Calculated properties

The Cr<sub>Fe</sub> defect (site 2 of 2) in MnFe<sub>6</sub>Ge (P-6m2) (site fraction 1/18) was studied in PET-OMat-S (machine-learned potential), where its substitution energy equals 0.2 eV.
Within HSE06, the Pb<sub>Zn</sub> defect in stannite-type CZTS (site fraction 1/4) (remark: doubtful: it includes the strain energy of another functional's geometry) is found to have a substitution energy of 2.0 eV.
Within LDA, NiAl<sub>6</sub> (R-3) is found to have a density of states within about 0.4 eV of the Fermi level of 0.389 states/eV per atom.
barium chromate (BaCrO<sub>4</sub>) (I4<sub>1</sub>/amd) was studied in HSE06, where its lattice constant a equals 7.888 Å, its lattice constant c equals 6.828 Å, its density equals 3.961 g/cm³, its mean distance to the nearest neighbour equals 1.817 Å and its shortest distance between two atoms equals 1.633 Å. Experiment gives BaCrO4 (phase not stated) a density of 4.498 g/cm³ (288 K, orthorhombic).
The I<sub>Te</sub> defect (site 1 of 3) in Ag<sub>2</sub>SnTe<sub>3</sub> (Fdd2) (site fraction 1/12) was studied in r²SCAN, where its substitution energy equals 0.3 eV.
Within HISS, a substitutional vanadium impurity at the titanium site in Sr<sub>3</sub>Ti<sub>2</sub>RhO<sub>9</sub> (P-3m1) (site fraction 1/6) is found to have a net spin moment of the cell of 2 μB and a largest spin moment on one atom of 0.420 μB.
Within HSE06, the TaW<sub>6</sub>(100) surface (I4/mmm) (4.8 Å thick film) (remark: doubtful: it includes the strain energy of another functional's geometry) is found to have a surface energy of 4.4 J/m².
Within MACE-MPA-0 (machine-learned potential), Hf<sub>4</sub>Mn<sub>2</sub>Fe<sub>5</sub>Co (C2/m) is found to have a formation energy of -0.3 eV per atom.
Within r²SCAN, the Si<sub>Sn</sub> defect in Ti<sub>2</sub>Sn (P6<sub>3</sub>/mmc) (site fraction 1/12) is found to have a lattice constant a of 4.707 Å, a lattice constant c of 5.596 Å, a mean distance from the doped site to its 11 nearest neighbours of 2.830 Å and a change in volume per atom of -1.383 %.
Within HISS, the SrAgIn(10-10) surface (P-62m) (13.5 Å thick film) is found to have a calculated band gap of 0.0 eV.
the NiAl<sub>12</sub>(001) surface (Im-3) (7.5 Å thick film) was studied in MACE-MPA-0 (machine-learned potential), where its surface energy equals 0.9 J/m².
the C11b Ti<sub>2</sub>Pd(101) surface (5.9 Å thick film) was studied in AM05, where its calculated band gap equals 0.0 eV.
Within r²SCAN, Ti<sub>3</sub>V<sub>2</sub>C<sub>5</sub> (C2/m) is found to have a lattice constant a of 9.504 Å, a lattice constant b of 4.249 Å and a lattice constant c of 6.717 Å.
Within r²SCAN, KAgReBr<sub>5</sub>Cl (P1) is found to have a volume of 32 Å³ per atom.
The V<sub>O</sub><sup>0</sup> defect (site 2 of 4) in ZnTiNb<sub>2</sub>O<sub>8</sub> (P2) (supercell size: 24 atoms) was studied in PBEsol+SOC, where its net spin moment of the cell equals 1.995 μB, its largest spin moment on one atom equals 0.563 μB and its largest orbital moment on one atom, in size equals 0.027 μB.
Rb<sub>2</sub>Al<sub>3</sub> (I4/mmm) was studied in HSE06, where its density equals 2.571 g/cm³, its mean distance to the nearest neighbour equals 3.059 Å, its lattice constant a equals 6.360 Å, its lattice constant c equals 16.09 Å and its mean distance from Al to its 4 nearest neighbours equals 2.698 Å.
Within r²SCAN, stannite Cu2CdGeSe4 (I-42m) is found to have a lattice constant a of 5.777 Å and a lattice constant c of 11.07 Å. Experiment gives it a = 5.748, c = 11.053 Å (tetragonal stannite, diffraction).
The H<sub>O</sub> defect (site 2 of 2) in a sheet of molybdenum dichloride dioxide (MoO<sub>2</sub>Cl<sub>2</sub>) (site fraction 1/8) was studied in HSEsol, where its ionization potential equals 7.2 eV.
the BeZnSe<sub>2</sub>(110) surface (Pmn2<sub>1</sub>) (10.2 Å thick film) was studied in HSE06, where its calculated band gap equals 2.5 eV.
Within PBEsol, the KSrBr<sub>3</sub>(100) surface (Cmcm) (8.8 Å thick film) is found to have an ionization potential of 6.2 eV.
HgZnCd<sub>3</sub>STe<sub>4</sub> (P1) was studied in r²SCAN, where its energy of mixing from HgZn4STe4 and HgCd4STe4 in the I-4 structure equals 1.006 meV/atom.
A neutral Ti vacancy in a sheet of ZrTi2SnSe8 (24-atom cell) was studied in HSE06, where its calculated widest gap near the Fermi level equals 0.861 eV and its calculated gap between filled and empty levels equals 0.861 eV.
the ZrAgAl(10-10) surface (P-62m) (5.9 Å thick film) was studied in HSE06, where its calculated band gap equals 0.0 eV.
The In<sub>Ga</sub> defect in chalcopyrite silver gallium sulfide (I-42d) (site fraction 1/8) was studied in evGW@r2SCAN, where its calculated widest gap near the Fermi level equals 2.074 eV and its calculated gap between filled and empty levels equals 2.074 eV. In experiments on undoped AgGaS2 (chalcopyrite, I-42d), the band gap is 2.64 eV (298 K, direct).